DFT results

orthorhombic Zn₂MgS₃ (Cmc2₁, orthorhombic) | Boltzmann equation in r2SCAN+rVV10 | r2SCAN BTE coherent share of κ_lat at 300 K 1.00 % | max-to-min anisotropy ratio of the phonon thermal conductivity at 300 K from r²SCAN BTE calculations 1.17 | 300 K lattice thermal conductivity (LTC) in the lowest-κ direction from r2SCAN Boltzmann transport calculations 14.56 W/m-K | mean relative phonon linewidth at 300 K (BTE, r2SCAN) 1.30 % | r2SCAN BTE lattice thermal conductivity at 300 K, averaged over x, y and z 15.70 W/m-K
chalcopyrite AgAlS2 (I-42d) | Boltzmann equation in r2SCAN | r2SCAN BTE coherent share of κ_lat at 300 K 14.65 % | maximum-to-minimum directional phonon thermal conductivity ratio at 300 K from the r²SCAN functional 1.13 | lattice thermal conductivity along the least conductive direction at 300 K (r2SCAN) 1.07 W/m-K | mean relative phonon linewidth at 300 K (r2SCAN) 4.2 % | r2SCAN BTE lattice thermal conductivity at 300 K, averaged over x, y and z 1.17 W/m-K
orthorhombic ZnCd₂O₃ (Imm2, orthorhombic) | Boltzmann equation in r2SCAN | r2SCAN BTE coherent share of κ_lat at 300 K 1.53 % | max-to-min anisotropy ratio of the phonon thermal conductivity at 300 K from r²SCAN BTE calculations 1.36 | 300 K lattice thermal conductivity (LTC) in the lowest-κ direction from r2SCAN Boltzmann transport calculations 9.08 W/m-K | mean relative phonon linewidth at 300 K (BTE, r2SCAN) 1.26 % | directionally averaged lattice contribution to the thermal conductivity at 300 K (DFT, r2SCAN) 10.5 W/m-K
orthorhombic GaLaOSe₂ (Pca2₁, orthorhombic) | Boltzmann equation in r2SCAN | r2SCAN BTE coherent share of κ_lat at 300 K 4.23 % | max-to-min anisotropy ratio of the phonon thermal conductivity at 300 K from r²SCAN BTE calculations 2.53 | 300 K lattice thermal conductivity (LTC) in the lowest-κ direction from r2SCAN Boltzmann transport calculations 2.07 W/m-K | mean relative phonon linewidth at 300 K (BTE, r2SCAN) 1.59 % | r2SCAN BTE lattice thermal conductivity at 300 K, averaged over x, y and z 3.93 W/m-K | direction-averaged κL (r2SCAN, 300 K, 20 nm grains) 1.75 W/m-K
tetragonal AgLaOTe (P4/nmm, tetragonal) | Boltzmann equation in r2SCAN | r2SCAN BTE coherent share of κ_lat at 300 K 9.84 % | max-to-min anisotropy ratio of the phonon thermal conductivity at 300 K from r²SCAN BTE calculations 2.52 | 300 K lattice thermal conductivity (LTC) in the lowest-κ direction from r2SCAN Boltzmann transport calculations 0.69 W/m-K | mean relative phonon linewidth at 300 K (BTE, r2SCAN) 7.16 % | r2SCAN BTE lattice thermal conductivity at 300 K, averaged over x, y and z 1.38 W/m-K
orthorhombic TaY₃O₇ (C222₁, orthorhombic) | Boltzmann equation in r2SCAN | r2SCAN BTE coherent share of κ_lat at 300 K 26.95 % | max-to-min anisotropy ratio of the phonon thermal conductivity at 300 K from r²SCAN BTE calculations 1.49 | 300 K lattice thermal conductivity (LTC) in the lowest-κ direction from r2SCAN Boltzmann transport calculations 2.12 W/m-K | mean relative phonon linewidth at 300 K (BTE, r2SCAN) 4.24 % | directionally averaged lattice contribution to the thermal conductivity at 300 K (DFT, r2SCAN) 2.48 W/m-K
cubic FeWSi (F4̄3m, cubic) | Boltzmann equation in r2SCAN | r2SCAN BTE coherent share of κ_lat at 300 K 0.18 % | max-to-min anisotropy ratio of the phonon thermal conductivity at 300 K from r²SCAN BTE calculations 1.00 | 300 K lattice thermal conductivity (LTC) in the lowest-κ direction from r2SCAN Boltzmann transport calculations 37.99 W/m-K | mean relative phonon linewidth at 300 K (BTE, r2SCAN) 0.31 % | r2SCAN BTE lattice thermal conductivity at 300 K, averaged over x, y and z 37.99 W/m-K
chalcopyrite zinc silicon arsenide (I4̄2d, tetragonal) | Boltzmann equation in r2SCAN | r2SCAN BTE coherent share of κ_lat at 300 K 0.71 % | max-to-min anisotropy ratio of the phonon thermal conductivity at 300 K from r²SCAN BTE calculations 1.08 | 300 K lattice thermal conductivity (LTC) in the lowest-κ direction from r2SCAN Boltzmann transport calculations 20.80 W/m-K | mean relative phonon linewidth at 300 K (r2SCAN) 0.5 % | r2SCAN BTE lattice thermal conductivity at 300 K, averaged over x, y and z 21.98 W/m-K [measured: thermal conductivity = 0.14 W/(cm K), or 14 W/(m K) (300 K)]
rhombohedral bismuth telluride (Bi₂Te₃) (R3̄m, rhombohedral) | Boltzmann equation in r2SCAN+rVV10 (remark: relaxed again to a volume 8% larger than its try's) | r2SCAN BTE coherent share of κ_lat at 300 K 5.17 % | max-to-min anisotropy ratio of the phonon thermal conductivity at 300 K from r²SCAN BTE calculations 2.92 | lattice thermal conductivity along the least conductive direction at 300 K (dispersion-corrected r2SCAN) 0.751 W/m-K | mode-averaged phonon linewidth normalized by frequency at 300 K in r2SCAN with van der Waals corrections 2.1 % | r2SCAN BTE lattice thermal conductivity at 300 K, averaged over x, y and z 1.71 W/m-K [measured: thermal conductivity = 1.6 W/(m K) (300 K)]
ordered inverse spinel zinc orthotitanate | Boltzmann equation in r2SCAN | r2SCAN BTE coherent share of κ_lat at 300 K 14.72 % | max-to-min anisotropy ratio of the phonon thermal conductivity at 300 K from r²SCAN BTE calculations 1.01 | 300 K lattice thermal conductivity (LTC) in the lowest-κ direction from r2SCAN Boltzmann transport calculations 5.14 W/m-K | mean relative phonon linewidth at 300 K (BTE, r2SCAN) 4.54 % | directionally averaged lattice contribution to the thermal conductivity at 300 K (DFT, r2SCAN) 5.16 W/m-K
trigonal CdHgS₂ (P3m1, trigonal) | Boltzmann equation in r2SCAN | r2SCAN BTE coherent share of κ_lat at 300 K 5.00 % | maximum-to-minimum directional phonon thermal conductivity ratio at 300 K from the r²SCAN functional 1.52 | lattice thermal conductivity along the least conductive direction at 300 K (r2SCAN) 1.34 W/m-K | mean relative phonon linewidth at 300 K (r2SCAN) 4.4 % | r2SCAN BTE lattice thermal conductivity at 300 K, averaged over x, y and z 1.80 W/m-K
orthorhombic SnSr₂S₄ (Pnma, orthorhombic) | Boltzmann equation in r2SCAN | r2SCAN BTE coherent share of κ_lat at 300 K 7.27 % | max-to-min anisotropy ratio of the phonon thermal conductivity at 300 K from r²SCAN BTE calculations 1.81 | 300 K lattice thermal conductivity (LTC) in the lowest-κ direction from r2SCAN Boltzmann transport calculations 1.62 W/m-K | mean relative phonon linewidth at 300 K (BTE, r2SCAN) 2.17 % | directionally averaged lattice contribution to the thermal conductivity at 300 K (DFT, r2SCAN) 2.4 W/m-K
orthorhombic AlAc₃Se₆ (Cmc2₁, orthorhombic) | Boltzmann equation in r2SCAN+rVV10 | r2SCAN BTE coherent share of κ_lat at 300 K 6.25 % | max-to-min anisotropy ratio of the phonon thermal conductivity at 300 K from r²SCAN BTE calculations 1.34 | 300 K lattice thermal conductivity (LTC) in the lowest-κ direction from r2SCAN Boltzmann transport calculations 1.53 W/m-K | mean relative phonon linewidth at 300 K (BTE, r2SCAN) 1.41 % | average κ_lat (r2SCAN+vdW, 300 K) 1.8 W/m-K
BaSiN2 (Cmce) | Boltzmann equation in r2SCAN | r2SCAN BTE coherent share of κ_lat at 300 K 3.01 % | max-to-min anisotropy ratio of the phonon thermal conductivity at 300 K from r²SCAN BTE calculations 2.59 | 300 K lattice thermal conductivity (LTC) in the lowest-κ direction from r2SCAN Boltzmann transport calculations 3.85 W/m-K | mean relative phonon linewidth at 300 K (r2SCAN) 1.3 % | r2SCAN BTE lattice thermal conductivity at 300 K, averaged over x, y and z 7.64 W/m-K
monoclinic indium disilicate (In₂Si₂O₇) (P2₁/c, monoclinic) | Boltzmann equation in r2SCAN | r2SCAN BTE coherent share of κ_lat at 300 K 4.26 % | maximum-to-minimum directional phonon thermal conductivity ratio at 300 K from the r²SCAN functional 1.33 | lattice thermal conductivity along the least conductive direction at 300 K (r2SCAN) 6.08 W/m-K | mean relative phonon linewidth at 300 K (r2SCAN) 1.6 % | r2SCAN BTE lattice thermal conductivity at 300 K, averaged over x, y and z 6.82 W/m-K
orthorhombic GaY₃O₆ (Cmc2₁, orthorhombic) | Boltzmann equation in r2SCAN | r2SCAN BTE coherent share of κ_lat at 300 K 8.00 % | max-to-min anisotropy ratio of the phonon thermal conductivity at 300 K from r²SCAN BTE calculations 1.66 | 300 K lattice thermal conductivity (LTC) in the lowest-κ direction from r2SCAN Boltzmann transport calculations 4.37 W/m-K | mean relative phonon linewidth at 300 K (BTE, r2SCAN) 1.80 % | directionally averaged lattice contribution to the thermal conductivity at 300 K (DFT, r2SCAN) 5.73 W/m-K